Crystal; Symmetry; Case; Functional; Result; measured
zinc-blende BeS; F-43m; -; HSE; "theoretical largest eigenvalue gap in the neighborhood of the Fermi level 4.162 eV; theoretical occupied-unoccupied gap 4.162 eV"; band gap 5.5 eV
(110)-oriented L10 CoPt surface; -; 5.6-Å-thick slab; GGA-PBEsol; "DOS near EF (about ±0.2 eV) 1.698 states/eV per atom; spin polarization around the Fermi energy -66.47 %; largest local spin magnetic moment μ_spin 2.028 Bohr magnetons"; -
(010)-oriented Ta2AsP surface; Imm2, #44; 5.1-Å-thick slab; GGA-PBE; work function Φ 4.51 eV; -
monoclinic digallium trisulfide; -; -; HSE06@PBE; theoretical band gap Eg 2.60 eV; band gap 3.05 eV (monoclinic, single crystal, 300 K, thermoreflectance)
Mo4Se7Te; P3m1, #156; neutral vacant Mo site (site 1 of 4), calculated in a cell of 48 atoms; PBE+D3(BJ); "average outward displacement of the defect's nearest neighbors -0.080 Å; maximum host-atom displacement 0.113 Å"; -
(100)-oriented YAlSi surface; Cmcm, #63; 4.0-Å-thick slab; GGA-PBEsol; work function Φ 3.58 eV; -
Bi2O2Se (bismuth oxyselenide); I4/mmm, #139; -; LDA; atomic volume 18.3 Å^3/atom; volume 18.49 Å³/atom (diffraction)
Mg2CdO3; C2/m, #12; -; GGA-PBEsol; shortest nearest-neighbor distance 2.085 Å; -